| Crystal | Symmetry | System | Functional | Remark | Result | measured |
|---|---|---|---|---|---|---|
| BiAl(BO3)2 | R-3 | - | PBE0 | - | calculated E$_{g}$ (direct) 6.53 eV; density 5.77 g/cc; formation energy with respect to competing phases 22 meV per atom | - |
| ZrNi$_{4}$As$_{2}$ | P4$_{2}$/mnm, #136 | (110)-oriented surface | r2SCAN meta-GGA | - | surface energy 1.6 J/m² | - |
| Er2Cu2Pb | Cmmm | - | r2SCAN meta-GGA | 4f levels left out | calculated electronic band gap 0.0 eV | - |
| Nd$_{2}$Co$_{2}$Al | Immm, #71 | - | DFT (PBEsol) | - | ΔE$_{f}$ -0.2 eV/atom | - |
| HfZr3N4 | P-3m1 | - | r2SCAN meta-GGA | - | shear elastic modulus 182 GPa; tensile modulus 442 GPa | - |
| rutile iron(II) fluoride | P4$_{2}$/mnm, #136 | - | HSE06 hybrid DFT | - | atomic volume 12 A^3/atom | volume 12.17 Å³/atom (diffraction) |
| Sc$_{2}$Al$_{3}$ | Fdd2, #43 | - | r2SCAN meta-GGA | - | transport spin polarisation P$_{t}$ (negative for minority spin) 0.00 %; smallest principal plasma frequency 2.63 eV; free-carrier plasma frequency along the direction where it is highest 3.47 eV; ρ$_{0λ}$ 16.5 10⁻¹⁶ Ω m²; ρλ along the best axis 14.3 10⁻¹⁶ Ω m²; highest ρλ among the transport axes 23.6 10⁻¹⁶ Ω m² | - |
| ZnInAsTe | R3m, #160 | - | r2SCAN meta-GGA | - | electron-phonon coupling strength calculated with r2SCAN at a hole concentration of 0.1 per atom 0.27; Allen–Dynes log-average phonon frequency (0.1 holes/atom, r2SCAN) 10.0 meV; anisotropic T$_{c}$ at a doping of 0.1 holes per atom (r2SCAN) 0.0 K; superconducting critical temperature T$_{c}$ at a hole concentration of 0.1 per atom in r2SCAN 0.0 K | - |
| Hf$_{2}$Pd | I4/mmm, #139 | - | the bands' velocities (r2SCAN, with PBEsol's spin-orbit correction) | - | r²SCAN intraband plasma frequency with spin-orbit coupling correction, if any 4.66 eV | - |
| Zn2Si2As3P | C2 | - | G0W0@r2SCAN | - | G0W0 Fermi surface complexity factor for electrons 2.3; G0W0 electron effective mass along the lightest direction 0.31 m_0; G₀W₀ conduction-band effective mass in the heavy-mass direction 0.48 m_0; assured electron complexity factor (G0W0) 1.3; assured conduction-band density of states effective mass in the G0W0 approximation 0.45 m_0 | - |
| HfZrFe4 | F-43m | (111) surface | r2SCAN meta-GGA | - | surface energy 2.5 J/m² | - |
| zincospiroffite (Zn$_{2}$Te$_{3}$O$_{8}$) | - | gap: HSE06, wavelength: 589, thickness: 500 | r2SCAN with independent particles and HSE06's gap, at 589 nm | - | sub-direct-gap refractive index n(589 nm) 2.03; double refraction at 589 nm (if that is longer than the direct-gap wavelength) 0.152 | - |
| Sm2Pd2In | P4/mbm | - | r2SCAN meta-GGA | - | ħω_p (r²SCAN) 3.77 eV; ρ(300 K) for 8 nm × 8 nm wire from r2SCAN 48.8 uOhm cm; Ziman resistivity ρ$_{e}$-ph at T = 77 K (r²SCAN) 8.42 uOhm cm; Drude relaxation time at 300 K (r2SCAN) 8.7 fs; temperature coefficient of the phonon-limited resistivity at 300 K in r2SCAN 0.343 % per K; resistivity anisotropy ρ$_{max}$/ρ$_{min}$ 1.05 | - |
| Bi$_{2}$In$_{4}$O$_{9}$ | Pbam, #55 | - | HSE06 hybrid DFT | - | calculated E$_{g}$ (direct) 3.75 eV; calculated E$_{g}$ (with SOC) 3.56 eV | - |
| YVO4 | I41/amd | temperature: 900, bands: hse06, carriers: electrons, doping: 19 | strained cells' levels (r2SCAN, without spin-orbit coupling) | - | deformation potential constant E$_{1}$ for electrons 1.0 eV | - |
| zuktamrurite (iron diphosphide) | - | - | r2SCAN+rVV10 | - | shear elastic modulus 172 GPa; tensile modulus 398 GPa | - |
| CaSnSiO$_{5}$ | C2/c, #15 | - | r2SCAN meta-GGA | - | net magnetic moment μ 0.0 μ_B/atom | - |
| GaAl2N3 | Cmc21 | - | G0W0@r2SCAN (with r2SCAN's spin-orbit coupling added) | - | calculated lowest direct energy gap at the G0W0 level including spin–orbit interaction 5.36 eV; smallest vertical gap minus band gap by single-shot GW including spin-orbit effects 0.00 eV | - |
| Sc5Ni2Sb | I4/mcm | - | r2SCAN meta-GGA | the magnetic order is undecided | net magnetic moment μ 0.0 μ_B/atom | - |
| chalcopyrite copper aluminum diselenide | - | temperature: 300, mass of: Se, mass: 127.6 | Boltzmann equation in r2SCAN, with Se's mass set to 127.6 | - | directionally averaged κ$_{L}$ at 300 K from the r2SCAN phonon BTE with one element's mass altered 7.41 W/mK; phonon thermal conductivity κ$_{ph}$ in the highest-κ direction at 300 K, from the Boltzmann equation with r2SCAN and a modified mass for one element 7.67 W/mK; lattice thermal conductivity along the least conductive direction at 300 K (BTE, r2SCAN, one element's atomic mass modified) 7.28 W/mK; κ$_{lat}$ anisotropy ratio (max/min) at 300 K from the r2SCAN phonon BTE with mass substitution on a single element 1.05; κ$_{lat}$ (avg., isotopically pure, 300 K, r2SCAN-BTE, mass of one element modified) 7.54 W/mK; average phonon linewidth-to-frequency ratio at 300 K from the r2SCAN Boltzmann transport equation with the mass of one element modified 1.32 % | - |
| Ni$_{2}$TaGa | Fm$\bar{3}$m, #225 | - | Meep, on r2SCAN | - | wire-grid extinction ratio (ER) at λ = 248 nm 31.2 dB; transmittance of the wire-grid polariser at a wavelength of 248 nm 52 % | - |
| Ta$_{2}$Nb$_{2}$C$_{3}$ | R$\bar{3}$m, #166 | spin-orbit: if heavy | the Boltzmann equation for a metal (on r2SCAN's electron-phonon coupling, with PBEsol's spin-orbit correction) | - | electron-phonon resistivity ρ$_{e}$-ph at T = 300 K 28.04 uOhm cm; phonon-limited resistivity at 300 K along the most conductive direction (r2SCAN, with any spin-orbit correction) 22.97 uOhm cm; resistivity anisotropy ρ$_{max}$/ρ$_{min}$ (r2SCAN, with any spin-orbit correction) 2.19; electronic mean free path ℓ at T = 300 K from r²SCAN, with any spin–orbit coupling correction included 7.7 nm; r2SCAN Drude scattering time τ of electrons at 300 K, including any SOC correction 13.5 fs; ρ(300 K) for 8 nm × 8 nm wire (r2SCAN, SOC-corrected where applicable) 41.8 uOhm cm | - |
| orthorhombic distrontium silicide | - | - | HSEsol | - | net magnetic moment μ 0.0 μ_B/atom | - |
| Sr2Al2O5 | Ima2 | - | HSE06 hybrid DFT | - | calculated E$_{g}$ (direct) 4.56 eV; calculated E$_{g}$ (with SOC) 4.56 eV | - |